MgZr (space group P4/nmm), (1 0 0) slab, 9.2 Å film; HSE06; computed bandgap energy: 0.00 eV
chalcopyrite MgSiAs2, lutetium substituting for magnesium (Lu_Mg), 1 in 16; HSE06 (remark: doubtful: it includes the strain energy of another functional's geometry); ΔE_sub: 0.67 eV
Cs2VF4 (space group I4/mmm), oxygen substituting for fluorine (O_F) (next to 1 V), 1 in 20; r2SCAN (remark: not the ground state; doubtful: the run may have ended in a false, metastable or unconverged electronic or spin state); max. atomic spin moment m_s: 2.406 μB
Hf2C (space group Fd-3m); r2SCAN; lattice parameter a: 9.244 Å
GeI2 (space group P63mc), freestanding sheet, 4 layers; rVV10; cleavage energy E_cl: 0.30 J m-2
CrSiTe3 (space group R-3); rev-vdW-DF2; net magnetization: 0.60 μB/atom; vs experiment: saturation moment per atom 0.572 μB (single crystal, 2 K, SQUID magnetometry)
Ru2CoNiAl4 (space group Cmmm); RPA@r2SCAN; ΔH_mix relative to RuCoAl2 (P4/mmm) and RuNiAl2 (P4/mmm): -8.585 meV/atom
Y2PTe (space group R-3m); optB88-vdW; density of states N(E) averaged over approximately E_F ± 0.4 eV: 0.361 states/eV per atom
Sc5ZrRu6 (space group C2/m), yttrium substituting for scandium (Y_Sc) (site 3 of 3), 1 in 10; PBEsol; ΔE_sub: 0.70 eV
MgNbPt2 (space group P4/mmm), (1 1 0) slab, 10.1 Å film; MS-PBEl; workfunction: 4.35 eV
MgAu2Bi (space group P4/mmm), (1 1 0) slab, 7.3 Å film; PBEsol; density of states N(E) averaged over approximately E_F ± 0.2 eV: 0.386 states/eV per atom
In5AlP5As (space group Pm), neutral indium vacancy (V_In) (site 1 of 5), 24-atom cell, from the pure elements; rev-vdW-DF2 (remark: doubtful: it includes the strain energy of another functional's geometry); energy of formation: 2.73 eV
In2Al2BAs5 (space group R3m), hafnium substituting for indium (Hf_In) (site 2 of 2), 1 in 8; PBEsol (remark: doubtful); total spin magnetic moment of the cell: 0.273 μB; max. atomic spin moment m_s: 0.097 μB
LiNbO3-type ZnSnO3, phosphorus substituting for zinc (P_Zn), 1 in 8; r2SCAN; lattice parameter a: 5.283 Å; lattice parameter c: 14.32 Å; average distance from the dopant site to its 3 nearest neighbors: 1.672 Å; relative variation of the volume per atom: 2.064 %
Rh2AgAu3Zn6 (space group I4mm); PBEsol; B_0: 149 GPa
ordered FeSi0.75Ge0.25 (space group Im-3m); rMS-RPBEl (remark: doubtful); density of states N(E) averaged over approximately E_F ± 0.4 eV: 0.320 states/eV per atom
SrCaPt8B2 (space group P6/mmm), carbon substituting for boron (C_B), 25% C; HISS+SOC; density of states N(E) averaged over approximately E_F ± 0.4 eV: 0.312 states/eV per atom
Ba2Se3 (space group I41md), (1 1 0) slab, 8.6 Å film; rev-vdW-DF2 (remark: doubtful: it includes the strain energy of another functional's geometry); surface energy: 0.49 J m-2
BaIr2Sn2 (space group I4/mmm), neutral Sn vacancy, 25-atom cell, from the pure elements; MS-B86bl (remark: doubtful: it includes the strain energy of another functional's geometry); energy of formation: 2.77 eV
La3CdO4 (space group Pm-3m); r2SCAN; density of states N(E) averaged over approximately E_F ± 0.4 eV: 0.365 states/eV per atom
Ba2Au5Ag5 (space group Pmmm), Cs substituting for Ba (next to 12 Ag and 6 Au), 25% Cs; r2SCAN-L; density of states N(E) averaged over approximately E_F ± 0.4 eV: 0.361 states/eV per atom
LaHCl2 (space group Cmcm); rVV10 (remark: doubtful); hole effective mass (harmonic mean over directions): 4.817 mₑ
H4CuBO4Cl (space group P4/n), aluminum substituting for boron (Al_B), 1 in 4; r2SCAN+D3(BJ); ΔE_sub: -1.21 eV
MgCdTe2 (space group Pmc21), (110) surface, 7.9 Å film; HSE12s; computed direct gap E_g,dir: 2.787 eV
Ti3WSi8 (space group C222), germanium substituting for silicon (Ge_Si) (next to 9 Si, 4 Ti and 1 W), 1 in 16; HSE03+SOC; density of states N(E) averaged over approximately E_F ± 0.4 eV: 0.287 states/eV per atom
Y6NiSb2 (space group P-62m), tantalum substituting for yttrium (Ta_Y) (11-fold site), 1 in 18; HSE03; density of states N(E) averaged over approximately E_F ± 0.4 eV: 0.660 states/eV per atom; DOS spin polarization near E_F: 9.18 %; max. atomic spin moment m_s: 0.624 μB
MgCuAs (space group P3m1), (11-20) slab, 4.1 Å film; MACE-MPA-0 (machine-learned potential); surface energy: 0.66 J m-2
HfSn2S2Te3Se (space group P1); rVV10; theoretical density: 5.923 g/cc; average nearest-neighbor distance ⟨d_NN⟩: 2.729 Å; lattice parameter a: 3.885 Å; b-axis lattice constant: 7.320 Å; lattice parameter c: 9.833 Å; mean Sn–neighbor distance (6 nearest neighbors): 2.878 Å
Mg6Ga5N (space group R-3c); HSE06; density of states N(E) averaged over approximately E_F ± 0.4 eV: 0.237 states/eV per atom
Sc2PBi (space group P63/mmc); PET-OMat-S (machine-learned potential); heat of formation: -1.08 eV per atom
VRh8 (space group I4/mmm), (110) surface, 11.3 Å film; HSE06; density of states N(E) averaged over approximately E_F ± 0.2 eV: 0.898 states/eV per atom
Ba5SrTa2N6 (space group Amm2); r2SCAN; electron effective mass m*: 0.49 mₑ